Formula, Space group, System, expt., Functional, Remark, Result
trigonal ZrTiS4, P-3m1, "(0001) biaxial strain, ε = -1.2%", -, HSE06, "doubtful: the step to a band edge, which was taken from another method's bands, may not hold here", calculated smallest direct gap 1.121 eV
orthorhombic Pb6Sn2Se3Te5, Amm2, -, -, GFN1-xTB (tight binding), -, volume 27.3 Å³/atom
Si2GeO6, C2, +2.4% biaxial strain in the (001) plane, -, rigid-ion Morse (force field), -, volume 14.4 Å³/atom
VFe5Co4, P4/mmm, -, -, PBE, doubtful, density of states within about 0.2 eV of the Fermi level 1.138 states/eV per atom; spin polarisation near the Fermi level -34.85 %; largest spin moment on one atom 2.696 μB
cubic KNaO, F-43m, under 10 GPa pressure, -, PET-OMAD-S (machine-learned potential), -, volume 15.0 Å³/atom
wurtzite CdS, -, "(0001) biaxial strain, ε = -0.75%", "unstrained CdS (hexagonal, P63mc): static permittivity 8.9 (single crystal)", PBE, doubtful, static dielectric constant 10.0
orthorhombic Ni2Ag3Cu2Ga, Pmmm, under 3 GPa pressure, -, PBE, -, lattice constant a 3.798 Å; lattice constant b 4.019 Å; lattice constant c 7.264 Å; density 9.552 g/cm³; mean distance to the nearest neighbour 2.604 Å; shortest distance from Cu to its first shell of neighbours 2.613 Å
orthorhombic Mn2FeCo3Ni6, Pmm2, "(001) biaxial strain, ε = -0.8%", -, MEAM (force field), -, volume 11.2 Å³/atom
rhombohedral Fe2CoPd, R3m, using the Fe2CoNi cell parameters, -, PBE, -, mean distance to the nearest neighbour 2.460 Å; mean distance from the Pd site to its 12 nearest neighbours 2.563 Å
cubic VMn2Tl, Fm-3m, -, -, PBEsol, doubtful, density 10.24 g/cm³; mean distance to the nearest neighbour 2.680 Å; lattice constant a 6.188 Å; mean distance from the Tl site to its 8 nearest neighbours 2.680 Å
VReS4, -, atomically thin sheet, -, PBE, -, ionization potential 5.63 eV
orthorhombic PdCo3, Pmmm, -, -, PET-OMat-S (machine-learned potential), -, bulk modulus 168 GPa
marcasite-type OsP2, Pnnm, -, volume 14.64 Å³/atom (diffraction), PET-MAD-S 1.6 (machine-learned potential), -, volume 14.7 Å³/atom
monoclinic SiGe, Cm, "(001) biaxial strain, ε = +1%", -, Tersoff (force field), -, volume 21.6 Å³/atom
rhombohedral TaCr4C5, R-3m, spin-paired calculation, -, PBEsol, -, calculated band gap 0.00 eV
orthorhombic AgCuIn, Imma, -, -, PBE, doubtful: it includes the strain energy of another functional's geometry, formation energy 0.07 eV/atom